First-principles data

compound; space group; case; theory; remark; result; observed
zinc monoselenide; -; (111) in-plane biaxial strain of +2%; LAK; -; "strain energy per atom 9.123 meV/atom; mean in-plane stress (negative in compression) 2.637 GPa"; -
NbRh; P4/mmm; -; r²SCAN; -; "average DOS within approximately ±0.2 eV of the Fermi level 0.781 states/eV per atom; mean Fermi velocity ⟨vF⟩ 6.374 10⁵ m/s; intraband plasma frequency ωp (isotropic average) 7.691 eV; ab-plane unscreened plasma frequency 7.643 eV; intraband plasma frequency ωp (E ∥ c) 7.787 eV; mean ρ0 × λ over crystal directions 5.787 10⁻¹⁶ Ω m²"; -
TiTaRhAl; P4mm; -; r²SCAN; -; mean atomic volume 15.8 Å³ per atom; -
rhombohedral molybdenum diboride; -; (0001) in-plane biaxial strain of +0.5%; r²SCAN; -; "ρλ product along [001] 6.890 10⁻¹⁶ Ω m²; strain energy per atom 0.933 meV/atom; mean in-plane stress (negative in compression) 3.111 GPa"; -
AlBP2; P-4m2; ε_[100] = -1%, uniaxial; PBE+D3; -; mean atomic volume 15.7 Å³ per atom; -
HfNiGe; F-43m; -; PBE; -; K0 145 GPa; -
ZnTe; F-43m; -1.2% biaxial strain in the (001) plane; revPBE+D3(BJ); -; "harmonic mean of the directional hole effective masses 0.202 m0; strain energy per atom 1.542 meV/atom; mean in-plane stress (negative in compression) -0.755 GPa"; unstrained ZnTe (F-43m): hole mass 0.6 m_e (300 K)
TiV2CN2; P-6m2; -; PBEsol; -; "vt (polycrystal) 5.840 km s⁻¹; Debye temperature derived from elastic moduli 927.4 K"; -
Ta2RuN3; P-62m; -; AM05; -; average DOS within approximately ±0.2 eV of the Fermi level 0.418 states/eV per atom; -
Ti2NbRu3; P4/mmm; -; vdW-DF-cx; doubtful: it includes the strain energy of another functional's geometry; formation energy per atom -0.59 eV atom⁻¹; -
tetragonal rutile tin(IV) oxide; -; under biaxial strain of +3% in the (001) plane, other dimensions fixed; PBE; -; harmonic mean of the directional hole effective masses 1.518 m0; -
AlBAs2; P-4m2; (001) in-plane biaxial strain of +1%; PBEsol on HSE06 bands with spin–orbit coupling; -; mean mobility of holes parallel to the strained plane at 300 K 800.9 cm2/V·s; -
boron nitride; P63/mmc; -; PET-OMAD-S (machine-learned potential); -; mean atomic volume 5.3 Å³ per atom; BN (F-43m): volume 5.91 Å³/atom (diffraction)
B3 zinc monoxide; -; ε_[001] = +2%, uniaxial; PBEsol; -; mean atomic volume 11.8 Å³ per atom; unstrained ZnO (P63mc): volume 11.90 Å³/atom (293 K, diffraction)
Zn4Se3S; P-43m; -; HSE06@PBE; -; calculated band gap 2.55 eV; -
InAlP2; P-4m2; -; PBEsol; -; mean atomic volume 22.7 Å³ per atom; -
GeSi3; R3m; -; TPSS; -; mean atomic volume 21.0 Å³ per atom; -
Zr2TiC3; I4/mmm; -; LDA; -; calculated band gap 0.00 eV; -
AgCd; Pm-3m; +2.4% uniaxial strain along [111]; PET-OMAD-S (machine-learned potential); -; mean atomic volume 18.3 Å³ per atom; unstrained AgCd (Pm-3m): volume 18.46 Å³/atom (diffraction)
cubic strontium dichloride; -; -; HSE06@PBE; -; calculated band gap 6.70 eV; band gap 7.5 eV (Cl K and L2)
Ga3As2Sb; I-4m2; -; r2SCAN+D3(BJ); -; mean atomic volume 24.4 Å³ per atom; -
W7Nb; Pm-3; -; PBE; doubtful; average DOS within approximately ±0.2 eV of the Fermi level 0.521 states/eV per atom; -
ZrTaC2; P4/nmm; (2,2) superlattice; PBEsol; -; "density 10.45 g/cc; average nearest-neighbour interatomic distance 2.216 Å; length of lattice vector a 3.217 Å; c-axis lattice parameter 9.094 Å; average distance from Zr to its 6 nearest neighbors 2.298 Å; average distance from Ta to its 6 nearest neighbors 2.251 Å"; -
rock-salt ZrN; Fm-3m; -; r²SCAN; -; "average DOS within approximately ±0.4 eV of the Fermi level 0.320 states/eV per atom; intraband plasma frequency ωp (isotropic average) 8.905 eV; mean ρ0 × λ over crystal directions 6.689 10⁻¹⁶ Ω m²"; ZrN (Fm-3m): plasma energy 7.66 eV (film, 295 K, Drude-Lorentz fit to published optical spectra)